r2SCAN predicts that Sr₂RuSnO₆ (Fm-3m) has a density of states within about 0.2 eV of the Fermi energy of 0.419 states/eV per atom, a spin polarization near the Fermi level of -99.29 % and a largest local magnetic moment (spin contribution) of 1.418 μB.
PBEsol predicts that Zr₄TaNbMo₂N₈ (Fmm2) (+3% biaxial strain in the (001) plane, other dimensions held) has a density of states within about 0.4 eV of the Fermi energy of 0.365 states/eV per atom, an energy difference ΔE with respect to the unstrained lattice of 41.56 meV atom⁻¹ and an avg. in-plane stress (+ = tension) of 19.34 GPa.
vdW-DF-cx gives cubic K₂SeBr₆ a volume of 31 A^3/atom. Experiment gives it a volume of 30.91 Å³/atom (diffraction).
PBE+D3(BJ) predicts that HfZrCl₈ (P-1) (-3.6% biaxial strain in the (100) plane) has a volume of 27 A^3/atom.
PBE gives HfZrTi₂Si₄ (Pm) (-0.5% biaxial strain in the (001) plane) a density of states within about 0.2 eV of the Fermi energy of 0.298 states/eV per atom, an energy difference ΔE with respect to the unstrained lattice of 0.732 meV atom⁻¹ and an avg. in-plane stress (+ = tension) of -1.357 GPa.
r2SCAN gives InGa₃Al₂P₆ (P3m1) a volume of 21 A^3/atom.
MACE-MPA-0 (machine-learned potential) predicts that Y₄AlN₅ (C2/m) has a formation energy of -1.5 eV per atom.
EAM (force field) gives TiPtAl₂ (Fm-3m) (+1% uniaxial strain along [110], other dimensions held) an energy difference ΔE with respect to the unstrained lattice of 0.725 meV atom⁻¹ and a longitudinal stress in uniaxial tension (+) or compression (−) of 1.405 GPa.
r2SCAN predicts that ScZrPt₄ (F-43m) has a calculated band-gap energy of 0.0 eV.
PET-MAD-S 1.6 (machine-learned potential) predicts that Cs₂HgGeBr₆ (P4/mmm) (remark: without LO-TO splitting) has a top zone-centre optical mode of 162 cm^-1.
PET-MAD-S 1.6 (machine-learned potential) gives WMoO₆ (P4/mmm) (remark: without LO-TO splitting) a top zone-centre optical mode of 890 cm^-1.
PBE+D3(BJ) gives InAl3P2As2 (Pm) (+1.6% biaxial strain in the (001) plane) a volume of 23 A^3/atom.
MACE-MPA-0 (machine-learned potential) predicts that CoNiCuSn (P21/m) (+1.5% uniaxial strain along [001]) has an energy difference ΔE with respect to the unstrained lattice of 1.531 meV atom⁻¹ and a longitudinal stress in uniaxial tension (+) or compression (−) of 2.330 GPa.
PBEsol gives ScIn₃O₆ (R3) (+2% uniaxial strain along [11-20]) a calculated minimum vertical band gap of 2.312 eV.
r²SCAN+D3(BJ) gives Mo₄SSe₇ (Pm) (+1.5% biaxial strain in the (001) plane) a harmonic mean of the directional hole effective masses of 0.808 m0, an energy difference ΔE with respect to the unstrained lattice of 5.993 meV atom⁻¹ and an avg. in-plane stress (+ = tension) of 3.293 GPa.
PET-OMat-S (machine-learned potential) gives CaGe₂ (P-3m1) a volume of 24 A^3/atom.
PBE gives HfZr3N4 (Pm-3m) (on the lattice of HfTi3N4) a calculated band-gap energy of 0.0 eV.
LDA gives AlMoCo₆ (P-6m2) (+1.6% biaxial strain in the (11-20) plane) a magnetization M of 0.6 μB per atom.
PBE gives WMoC₂ (Pmm2) (+1.6% uniaxial strain along [010], other dimensions held) a calculated band-gap energy of 0.0 eV. When unstrained WMoC2 (hexagonal, P-6m2) is measured, the band gap is 0 eV (a metal, no gap).
PBEsol gives MgZn₂O₃ (Imm2) (-2.4% uniaxial strain along [001]) an energy difference ΔE with respect to the unstrained lattice of 1.112 meV atom⁻¹ and a longitudinal stress in uniaxial tension (+) or compression (−) of -1.134 GPa.
PBEsol gives TiZrO₄ (Pmmn) (on the lattice of HfZrO4) a calculated band-gap energy of 2.0 eV. When unstrained TiZrO4 (alloy, Pbcn) is measured, the band gap is 3.65 eV (diffuse reflectance at room temperature).
GFN1-xTB (tight binding) gives PbSi4C5 (I-4m2) (remark: doubtful) a conduction-band effective mass of 0.48 m0.
PBEsol predicts that IrCuAl₂ (P4mm) has a volume of 14 A^3/atom.
optB88-vdW predicts that PtPdGe2 (Pmc21) has a formation energy of -0.4 eV per atom.